DFT results

Pt2Pd2AlZn3 intermetallic [#42] was studied in DFT-PBEsol, where its mass per unit volume equals 12.32 g cm⁻³, its average distance from each atom to its closest neighbor equals 2.635 Å, its a equals 5.664 Å, its lattice parameter b equals 6.928 Å, its cell length c equals 11.35 Å and its average nearest-neighbor distance around Zn (CN = 12) equals 2.711 Å.

Within DFT (LDA), rock salt CTa is found to have a formation energy from the elements of -0.74 eV/atom. As measured, it has a formation enthalpy of -143.1 kJ/mol (cubic, 298 K).

CuZn2As2O8 [P-1] was studied in DFT-r2SCAN, where its a equals 5.072 Å, its lattice parameter b equals 5.303 Å, its cell length c equals 6.690 Å, its mass per unit volume equals 5.032 g cm⁻³, its average distance from each atom to its closest neighbor equals 1.747 Å and its minimum nearest-neighbour distance equals 1.666 Å. In the lab, it shows a density of 5.23 g/cm³ (stranskiite, single crystal, measured specific gravity).

Within DFT-PBE, the (10-10) surface of tungsten arsenide WAs [#186] (10.5 Å film) is found to have an average distance from each atom to its closest neighbor of 2.538 Å, a vertical distance between the film's topmost and bottommost nuclei of 8.415 Å and a minimum nearest-neighbour distance of 2.498 Å.

Within DFT-PBEsol, the (010) surface of lutetium selenide Lu2Se3 [#71] (5.5 Å film) is found to have a calculated direct gap Eg,dir of 1.887 eV.

Within DFT-PBE, a vanadium dopant on a Nb site in TiNbCo4 intermetallic [#216] (1 in 4) is found to have a DOS within ~0.4 eV of EF of 1.553 states/eV per atom, a spin polarization around the Fermi energy of -6.11 % and a largest on-site spin moment of 0.828 μB.

Cd substituting for In in InGaS2 [P-6m2] (12.5% Cd) was studied in DFT (LDA) (remark: doubtful), where its total spin magnetic moment of the cell equals 0.000 μB and its largest on-site spin moment equals 0.000 μB.

Within MACE-MPA-0 (machine-learned potential), zinc blende AsGa [#216] is found to have an average volume per atom of 23.6 Å3/atom. In the lab, it shows a volume of 22.59 Å³/atom (diffraction).